Within r2SCAN, Zr2CoNi (space group P21/m) (under biaxial strain of +1% in the (001) plane) (remark: without LO-TO splitting) is found to have a highest zone-center phonon frequency of 216 cm-1. Within PBEsol, Ti2InZn (space group P4/mmm) (remark: without LO-TO splitting) is found to have a highest zone-center phonon frequency of 246 cm-1. Within LDA, Cd3HgSTe3 (space group P3m1) (remark: without LO-TO splitting) is found to have a highest zone-center phonon frequency of 271 cm-1. Al3NPAs (space group P3m1) was studied in PBEsol (remark: without LO-TO splitting), where its highest zone-center phonon frequency equals 665 cm-1. Within rVV10, 1T-PtS2 (under biaxial strain of +1.5% in the (10-10) plane) (remark: without LO-TO splitting) is found to have a highest zone-center phonon frequency of 315 cm-1. As measured, PtS2 (P-3m1) has a highest zone-centre phonon of 343 cm⁻¹ (film, Raman). WMnRuAl (space group F-43m) was studied in r2SCAN (remark: without LO-TO splitting), where its highest zone-center phonon frequency equals 340 cm-1. Cd4PbS3Te2 (space group R3m) was studied in r2SCAN (remark: without LO-TO splitting), where its highest zone-center phonon frequency equals 286 cm-1. Within r2SCAN, Au3Sn6BiSb2 (space group C2/m) (+0.75% strain applied along the [001] axis) (remark: without LO-TO splitting) is found to have a highest zone-center phonon frequency of 123 cm-1. Within PET-OMAD-S+D3(BJ) (machine-learned potential), HfZr2S2Se4 (space group P3m1) (under biaxial strain of -0.75% in the (0001) plane) (remark: without LO-TO splitting) is found to have a highest zone-center phonon frequency of 334 cm-1. LiCaYF6 (space group P3) was studied in HISS (remark: without LO-TO splitting), where its highest zone-center phonon frequency equals 449 cm-1. Within optPBE-vdW, ZnHg5Se4Te2 (space group P3m1) (remark: without LO-TO splitting) is found to have a highest zone-center phonon frequency of 168 cm-1. Within r2SCAN, SrCaRh4Sn4 (space group Cmmm) (remark: without LO-TO splitting) is found to have a highest zone-center phonon frequency of 228 cm-1. BaAuIn2Ge (space group I4mm) was studied in SevenNet-0 (machine-learned potential) (remark: without LO-TO splitting), where its highest zone-center phonon frequency equals 132 cm-1. Within HSE06+D3, HfMo2O8 (space group P-3m1) (under biaxial strain of -2.4% in the (0001) plane) (remark: without LO-TO splitting) is found to have a highest zone-center phonon frequency of 1078 cm-1. Within PET-MAD-S 1.6 (machine-learned potential), Nb6RuSn (space group Pm-3) (remark: without LO-TO splitting) is found to have a highest zone-center phonon frequency of 244 cm-1. Within vdW-DF2, CuNO3 (space group R-3c) (remark: without LO-TO splitting) is found to have a highest zone-center phonon frequency of 1085 cm-1. In2Al2P3Sb (space group R3m) (+2% biaxial strain in the (11-20) plane) was studied in PET-OMat-S (machine-learned potential) (remark: without LO-TO splitting), where its highest zone-center phonon frequency equals 403 cm-1. Y2NiAg (space group Amm2) was studied in HSE06 (remark: without LO-TO splitting), where its highest zone-center phonon frequency equals 190 cm-1. Within optB88-vdW, InSbTe3 (space group R3m) (remark: without LO-TO splitting) is found to have a highest zone-center phonon frequency of 157 cm-1. Ga2Al3P2Sb3 (space group R3m) (pressurized to 3 GPa) was studied in PBEsol (remark: without LO-TO splitting), where its highest zone-center phonon frequency equals 388 cm-1. SrZrO3 (space group R-3) was studied in r2SCAN (remark: without LO-TO splitting), where its highest zone-center phonon frequency equals 652 cm-1. alpha-Ti (space group P63/mmc) (+1.2% biaxial strain in the (10-10) plane) was studied in PBEsol (remark: without LO-TO splitting), where its highest zone-center phonon frequency equals 174 cm-1. Within PBEsol, hexagonal perovskite Ba5Nb4O15 (remark: without LO-TO splitting) is found to have a highest zone-center phonon frequency of 836 cm-1. ZrTiNb2N4 (space group Pmmm) was studied in PBEsol (remark: without LO-TO splitting), where its highest zone-center phonon frequency equals 594 cm-1.